GaAlBiSb (P3m1), 3:3 superlattice
functional: DFT (PBEsol)
mean atomic volume: 30.4 A^3/atom

SnMgGe2N4 (Cm)
functional: PET-OMAD-S (machine-learned potential)
mean atomic volume: 13.3 A^3/atom

NbMoS4 (Cm)
functional: PBE+D3(BJ)
mean atomic volume: 17.6 A^3/atom

wurtzite HgSe
functional: PBE+D3
remark: doubtful
mean atomic volume: 29.4 A^3/atom
experiment: HgSe (F-43m): volume = 28.07 Å³/atom (diffraction)

AlGaP₂O₈ (C2), 1:1 superlattice
functional: MACE-MPA-0 (machine-learned potential)
mean atomic volume: 15.9 A^3/atom

FeCo2 (P-6m2)
functional: DFT (PBE)
mean atomic volume: 11.1 A^3/atom

TiVCo4Sn2 (P4/nmm), 2 + 2 superlattice
functional: PET-OMat-S (machine-learned potential)
mean atomic volume: 13.8 A^3/atom

alpha-CsSnI₃ (Pm3̄m)
functional: BLYP
mean atomic volume: 54.5 A^3/atom
experiment: CsSnI3 (Pnma): volume = 43.59 Å³/atom (300 K, diffraction)

WZ GaAs
functional: PW91
mean atomic volume: 23.9 A^3/atom
experiment: GaAs (F-43m): volume = 22.59 Å³/atom (diffraction)

α-ThSi2-type LaGe₂ (I4₁/amd)
functional: PET-MAD-S 1.6 (machine-learned potential)
mean atomic volume: 23.6 A^3/atom

K₂TeCl₆ (Fm3̄m)
functional: r2SCAN meta-GGA
mean atomic volume: 29.0 A^3/atom
experiment: volume = 28.96 Å³/atom (diffraction)

TaAsP (Pmmn), 2:2 superlattice
functional: PET-OMAD-S (machine-learned potential)
mean atomic volume: 15.3 A^3/atom

Hg₄Se₂TeS (P3m1), 1:1 superlattice
functional: Stillinger-Weber (force field)
mean atomic volume: 28.6 A^3/atom

In₂GaAlAs₄ (Pmm2)
functional: DFT (PBEsol)
mean atomic volume: 25.3 A^3/atom

zinc-blende AlP (F-43m)
functional: SevenNet-0 (machine-learned potential)
mean atomic volume: 20.8 A^3/atom

fcc Cu
functional: r2SCAN meta-GGA
mean atomic volume: 11.5 A^3/atom
experiment: volume = 11.81 Å³/atom (diffraction)

Hg₂TeSe (P3m1)
functional: DFT (PBEsol)
mean atomic volume: 31.8 A^3/atom

CoRhNi₂Cu₂ (Pmm2), 1:1 superlattice
functional: DFT (PBEsol)
mean atomic volume: 11.3 A^3/atom

GaAlSbAs (Pm), 3:3 superlattice
functional: DFT (PBE)
mean atomic volume: 26.8 A^3/atom

HgZnTeSe (R3m)
functional: PBE+D3(BJ)
mean atomic volume: 28.6 A^3/atom

Fe4Co (I4/m)
functional: MEAM (force field)
mean atomic volume: 11.7 A^3/atom

Al2VSbO8 (P3m1), 2 + 2 superlattice
functional: PET-OMat-S (machine-learned potential)
mean atomic volume: 22.9 A^3/atom

CaSrSi (Pnma)
functional: PET-OMat-S+D3(BJ) (machine-learned potential)
mean atomic volume: 28.9 A^3/atom
experiment: volume = 30.63 Å³/atom (diffraction)

BaAgBi (P6₃/mmc)
functional: r2SCAN meta-GGA
mean atomic volume: 33.5 A^3/atom
experiment: volume = 32.17 Å³/atom (293 K, diffraction)